Computed values

formula; space group; system; functional; remark; atomic volume [Å³ per atom]; expt.
La₂Bi₂O₄I₃Br; No. 107; -; rev-vdW-DF2; -; 24.8; -
LaTaN2O; Fmmm; -; MACE-MPA-0 (machine-learned potential); -; 13.3; -
ordered GeAs₀.₅P₀.₅; No. 38; -; PET-MAD-S 1.6 (machine-learned potential); -; 19.2; -
rock-salt YTe; No. 225; -; PBEsol; -; 28.1; volume 28.57 Å³/atom (diffraction)
Os₂Au₅Si; No. 55; -; PET-OMat-S (machine-learned potential); -; 16.4; -
BaSrTl2I6; R3; +4.5% uniaxial strain along [0001]; PBEsol+D3; doubtful: it relaxed to a cell whose proportions differ from the given one's by over 8%; 45.6; -
MgBi2O4; C2/m; at 3 GPa; HSE06; -; 13.8; -
GdPd₂Si₂; No. 139; -4.5% [001] uniaxial strain; HSE06; -; 17.0; -
PtCu₅; No. 10; -; MACE-MPA-0 (machine-learned potential); -; 12.8; -
BaCa2Al; Cmcm; -; MACE-MPA-0 (machine-learned potential); doubtful: it relaxed to a cell whose proportions differ from the given one's by over 8%; 39.5; -
CrMo3; Fm-3m; at 5 GPa; vdW-DF2; -; 15.4; -
Pt₂SnSi₂; No. 194; -; HSE06; -; 17.5; -
MgAg₂GeTe₄; No. 5; -; PET-OMAD-S (machine-learned potential); -; 31.2; -
ScIrNiGa; No. 186; -; r2SCAN; -; 15.5; -
Na6H4ClF; C2/m; -; r²SCAN+D3(BJ); -; 14.7; -
LaCuGe; P-6m2; +0.75% biaxial strain in the (0001) plane; vdW-DF3-opt1; -; 21.5; -
AuCu₃; No. 25; -; EAM (force field); -; 13.3; AuCu3 (Pm-3m): volume 13.08 Å³/atom (diffraction)
PtNi₆Cu; No. 123; -; HSE12; doubtful; 12.4; -
BaAu₂SiSe₄; No. 23; -; r2SCAN; -; 27.8; -
NaBH₄; No. 63; -; PET-MAD-S 1.6 (machine-learned potential); -; 9.8; -
tetragonal Mo₂B; No. 140; (100)-plane biaxial strain: +1.5%; MACE-MPA-0 (machine-learned potential); -; 12.2; unstrained Mo2B (I4/mcm): volume 12.15 Å³/atom (diffraction)
CsIn₅S₈; No. 12; -; PBEsol; -; 23.7; -
CsH₃Cu₂S₂O₁₀; No. 12; -; SevenNet-0 (machine-learned potential); -; 13.6; -
Ge₄SPoTe₂; No. 42; (001)-plane biaxial strain: +1.6%; r2SCAN; -; 27.8; -
CuAuAl₂Se₄; No. 82; pressurized to 2 GPa; r2SCAN; -; 22.2; -
W2TiMoS8; P3m1; +0.8% biaxial strain in the (0001) plane; BEEF-vdW; -; 20.0; -
hcp Al; No. 194; -1.6% [0001] uniaxial strain; PET-OMat-S (machine-learned potential); -; 16.4; unstrained Al (Fm-3m): volume 16.41 Å³/atom (diffraction)
C₆H₁₈BGaO; No. 14; pressurized to 2 GPa; rVV10; -; 7.5; C6H18BGaO (P21/c) at ambient pressure: volume 9.26 Å³/atom (190 K, diffraction)
Y₃VCo₈; No. 160; -; SevenNet-l3i5 (machine-learned potential); -; 14.5; -
ZrPd₂O₆; No. 162; -; LDA; -; 10.9; -
Mg₄ZnHgAs₄; No. 156; -3% [0001] uniaxial strain; HSE06; -; 20.5; -
ordered GeSe₀.₅Te₀.₅; No. 8; -; SevenNet-0 (machine-learned potential); -; 26.6; -